Formula, Space group, Method, Shear modulus [GPa], E [GPa], observed
intermetallic Sc₁₂Ni₆In, Im3̄, DFT (r2SCAN), 37, 96, -
Fe8Ni, C2/m, DFT (r2SCAN), 87, 227, -
AgAuSe₃Te, P2₁/m, r2SCAN+rVV10, 19, 48, -
copper iron oxide (CuFeO₃), R3̄, r2SCAN+U+rVV10, 92, 242, -
As₃Ge₂Si, C2/m, DFT (r2SCAN), 18, 43, -
ordered Mg₀.₅Hg₀.₂₅Zn₀.₂₅Se, I4̄2m, r2SCAN+rVV10, 18, 49, -
Hg8Tl, I4/mmm, r2SCAN+rVV10, 5, 14, -
ZrSBr, Pmmn, r2SCAN+rVV10, 29, 68, -
Al₂CaS₂Se₂, Fddd, DFT (r2SCAN), 23, 58, -
S₃SbSc, R3m, r2SCAN+D4, 22, 56, -
intermetallic ScMg₂Cu, Cmcm, DFT (r2SCAN), 28, 74, -
silver gold sulfide (Ag₅Au₃S₄), P1, DFT (r2SCAN), 7, 19, -
B₃₆SbSc₁₇, R3̄m, DFT (r2SCAN), 191, 429, -
hafnium zirconium antimonide (HfZr₂Sb), I4̄, DFT (r2SCAN), 56, 144, -
LaGe, Cmcm, r2SCAN+rVV10, 39, 97, -
C8O4Se2, Pnnm, r2SCAN+rVV10, 10, 24, -
CoSi4, I4/mmm, DFT (PBEsol), 86, 218, -
As₂GeTe₄, R3̄m, r2SCAN+D4, 27, 65, -
yttrium hafnium nitride (Y₃Hf₄N₈), C2/m, DFT (r2SCAN), 148, 357, -
C40 niobium disilicide, -, DFT-LDA, 153, 362, "shear modulus 153.2 GPa (single crystal, resonant ultrasound spectroscopy), Young's modulus 362 GPa"
Dion–Jacobson rubidium calcium tantalate, -, DFT (r2SCAN), 36, 96, -
yttrium silver tin antimonide (YAgSnSb), P4/nmm, DFT (r2SCAN), 34, 86, -
BSe₃Tl, Cc, r2SCAN+rVV10, 13, 34, -
TaNiSi, Pnma, DFT (r2SCAN), 108, 281, -
NTi₂Zn MAX phase, -, DFT (r2SCAN), 103, 252, -
BaSn2O2(OH)2, P21/m, r2SCAN+rVV10, 13, 35, -
intermetallic Co₃Pd₄, C2/m, DFT (r2SCAN), 63, 169, -
gallium aluminum oxide (Ga₂Al₄O₉), C2/m, DFT (PBEsol), 92, 236, -
intermetallic Hf₂NbIn, P4/mmm, DFT (r2SCAN), 49, 129, -
LiIn5O8, F-43m, r2SCAN+rVV10, 53, 140, -
intermetallic Ca₂Cu₇Al₃, P2/m, DFT (r2SCAN), 47, 122, -
barium manganese ruthenium oxide (Ba₇MnRu₁₆O₄₈), P31m, DFT (r2SCAN), 34, 90, -